Simulation summary

We ran r²SCAN on InAlGaN$_3$ (space group Cc, #9) and found that its mass density is 5.707 g/cm^3, its average nearest-neighbor distance ⟨d$_{NN}$⟩ is 1.940 angstrom, its a is 5.656 angstrom, its b-axis length is 9.811 angstrom, its c is 5.656 angstrom and its conventional unit cell angle β is 109.9 °.

We ran HISS on Rh$_3$RuHf$_4$ (space group I4/mmm, #139) and found that its D(E) averaged from about 0.2 eV below to about 0.2 eV above E$_F$ is 0.488 states/eV per atom.

We ran HSE06 on the (001) surface of SrZn (space group Pnma) (15.5 Å film) (remark: doubtful: it includes the strain energy of another functional's geometry) and found that its surface energy γ is 0.50 J/m².

When substitutional Si on the C site (Si$_{\mathrm{C}}$) (site 2 of 2) in Ti$_3$Nb$_2$HfC$_6$ (space group C2/m, #12) (1/18 substitution) is calculated with r²SCAN, the energy of substitution is 3.37 eV.

We ran HSE06 on the (100) Bi$_4$ZnMgSr$_2$ surface (space group I$\bar{4}$m2, #119) (d$_{slab}$ = 4.5 Å) and found that its IP is 4.29 eV.

When L10 PtV is calculated with r²SCAN+D3(BJ)-ATM, the D(E) averaged from about 0.2 eV below to about 0.2 eV above E$_F$ is 0.609 states/eV per atom and the mean magnitude of the group velocity on the Fermi surface is 5.017 10⁵ m/s.

We ran r²SCAN on TiNb2Al2 (space group P4/mbm) and found that its a is 7.011 angstrom and its c is 3.460 angstrom.

When Sn4S7O (space group R3m) is calculated with PBEsol (remark: doubtful), the static ε$_r$ is 13.3.

We ran LDA on substitutional Ir on the Rh site (Ir$_{\mathrm{Rh}}$) in RhMoNbTa (space group F$\bar{4}$3m, #216) (1/8 substitution) and found that its D(E) averaged from about 0.4 eV below to about 0.4 eV above E$_F$ is 0.906 states/eV per atom.

We ran PBEsol on a neutral Al antisite on the Ti site (Al$_{\mathrm{Ti}}$) (site 1 of 2) in AlTi$_4$GeC$_2$ (space group P$\bar{6}$m2, #187) (32 atoms per supercell, pure elements as reference) and found that its E$_{form}$ is 1.81 eV.

When In$_2$Ni$_3$Co$_3$ (space group Fmmm, #69) is calculated with LDA, the net magnetization is 0.58 μB per atom.

We ran r²SCAN on a neutral Ti antisite on the Sn site (Ti$_{\mathrm{Sn}}$) in SnAu$_2$Ti (space group P4/mmm, #123) (supercell size: 32 atoms) and found that its D(E) averaged from about 0.4 eV below to about 0.4 eV above E$_F$ is 0.741 states/eV per atom.

When substitutional Hg on the Cu site (Hg$_{\mathrm{Cu}}$) (site 2 of 3) in Cu$_3$Ag$_3$P$_2$S$_8$ (space group P1, #1) (1/6 substitution) is calculated with DD-r²SCANH, the computed maximum bandgap in the neighbourhood of the Fermi energy is 0.849 eV, the computed HOMO-LUMO gap is 0.687 eV, the M$_{tot}$ per cell is 1 μ_B and the maximum local spin moment is 0.238 μ_B. Experiment gives undoped Ag1.5Cu1.5PS4 (alloy, Pmn21) a band gap of 2.37 eV (diffuse reflectance).

We ran BLYP on CaSrBa$_2$Se$_4$ (space group P2/m, #10) and found that its computed maximum bandgap in the neighbourhood of the Fermi energy is 2.257 eV and its computed HOMO-LUMO gap is 2.257 eV.

When Sn$_4$Au$_4$Cu$_3$Ag (space group C2/m, #12) is calculated with SG4, the computed VBM–CBM gap is 0.00 eV.

When substitutional P on the S site (P$_{\mathrm{S}}$) (site 5 of 5) in Zn$_7$MgS$_5$Se$_3$ (space group P3m1, #156) (1/15 substitution) is calculated with r²SCAN (remark: doubtful), the M$_{tot}$ per cell is 0.428 μ_B and the maximum local spin moment is 0.085 μ_B.

We ran HSE06 on substitutional W on the vanadium site (W$_{\mathrm{V}}$) (site 2 of 4) in V$_4$Ta$_3$HfC$_8$ (space group Pm, #6) (1/8 substitution) and found that its D(E) averaged from about 0.4 eV below to about 0.4 eV above E$_F$ is 0.310 states/eV per atom.

We ran PET-OMat-S (machine-learned potential) on Ti2MoCo2IrSi3 (space group Pm) and found that its arithmetic mean of the Voigt and Reuss shear moduli is 96.54 GPa, its aggregate Young's modulus Y (VRH) is 250.3 GPa, its ω$_{max}$(Γ) of the simulation cell is 428.4 cm^-1, its ΔE$_{mix}$ vs. Amm2 Ti$_2$MoCo$_3$Si$_3$ and Amm2 Ti$_2$MoIr$_3$Si$_3$ is -3.932 meV per atom, its ν (Hill average) is 0.297 and its longitudinal wave velocity of the polycrystalline aggregate is 6.437 km/s.

We ran optPBE-vdW on the (100) HgCd$_4$O$_5$ surface (space group C2/m, #12) (d$_{slab}$ = 4.8 Å) (remark: doubtful: it includes the strain energy of another functional's geometry) and found that its surface energy γ is 1.41 J/m².

When NaBaScSi2O7 (space group P21/m) is calculated with HSE06, the computed maximum bandgap in the neighbourhood of the Fermi energy is 6.369 eV and the computed HOMO-LUMO gap is 6.369 eV.

We ran PBEsol on SrSi$_2$ (strontium disilicide) (space group P$\bar{3}$m1, #164) and found that its c$_{33}$ is 68.67 GPa, its c$_{44}$ is 47.76 GPa, its ν (Hill average) is 0.238, its longitudinal wave velocity of the polycrystalline aggregate is 5.606 km/s, its transverse sound velocity v$_t$ of the polycrystalline aggregate is 3.288 km/s and its Debye temperature from elastic wave velocities is 382.9 K. In experiments on SrSi2 (P4332), the Debye temperature is 380 K (polycrystal, from elastic constants, quoted from Hashimoto et al.).

When Ni substituting for Rh in Rh2Pd (space group I4/mmm) (1 in 18) is calculated with r²SCAN (remark: doubtful: the cells may be in different spin or electronic states, so their differences needn't come from the stated change), the energy of substitution is -0.17 eV.

When the (010) Cu$_4$Ag$_5$ surface (space group Fmm2, #42) (d$_{slab}$ = 11.8 Å) is calculated with EAM (force field), the surface energy γ is 0.99 J/m².

We ran r²SCAN+D3(BJ) on a sheet of InSbTe$_3$ (space group Pnma, #62) (N = 3 layers) and found that its conduction-band effective mass is 0.36 m_0.

When a neutral Ge-site vacancy (V$_{\mathrm{Ge}}$) in TiGeO$_4$ (space group I4$_1$md, #109) (supercell size: 48 atoms) is calculated with DD-r²SCANH (remark: doubtful: the moment doesn't fit the electron count, so bands are partly filled on this k-mesh), the computed maximum bandgap in the neighbourhood of the Fermi energy is 1.280 eV, the computed HOMO-LUMO gap is 0.000 eV, the M$_{tot}$ per cell is 3.75 μ_B and the maximum local spin moment is 0.756 μ_B.

We ran PBEsol on a neutral Ti antisite on the Co site (Ti$_{\mathrm{Co}}$) in ZnNiCoTi (space group F$\bar{4}$3m, #216) (supercell size: 32 atoms) and found that its avg. 1NN radial relaxation around the defect (+ outward, − inward) is 0.083 angstrom and its maximum atomic displacement in the host lattice is 0.101 angstrom.

When a neutral interstitial C atom (C$_{\mathrm{i}}$) in Co$_7$Mn (space group Fm$\bar{3}$m, #225) (supercell size: 32 atoms) is calculated with r²SCAN, the D(E) averaged from about 0.4 eV below to about 0.4 eV above E$_F$ is 0.724 states/eV per atom, the spin polarisation near the Fermi level is -56.36 % and the maximum local spin moment is 3.357 μ_B.

We ran r²SCAN on a neutral Sb antisite on the Sr site (Sb$_{\mathrm{Sr}}$) (site 1 of 2) in BiSr$_8$Sb$_5$ (space group I$\bar{4}$, #82) (supercell size: 28 atoms) and found that its avg. 1NN radial relaxation around the defect (+ outward, − inward) is -0.067 angstrom and its maximum atomic displacement in the host lattice is 0.416 angstrom.

When the (100) Sr$_2$RaF$_6$ surface (space group I4/mmm, #139) (d$_{slab}$ = 8.4 Å) is calculated with r²SCAN, the electron affinity χ is 0.63 eV.

When the (100) HfCu$_2$BaSe$_4$ surface (space group I222, #23) (d$_{slab}$ = 12.6 Å) is calculated with r²SCAN, the IP is 5.38 eV.

When the (001) LuLiS$_2$ surface (space group I4$_1$/amd, #141) (d$_{slab}$ = 8.1 Å) is calculated with N12, the electron affinity χ is 2.78 eV.

We ran r²SCAN on substitutional I on the Te site (I$_{\mathrm{Te}}$) in Y$_2$TeSe (space group P4mm, #99) (1/8 substitution) and found that its D(E) averaged from about 0.4 eV below to about 0.4 eV above E$_F$ is 0.476 states/eV per atom.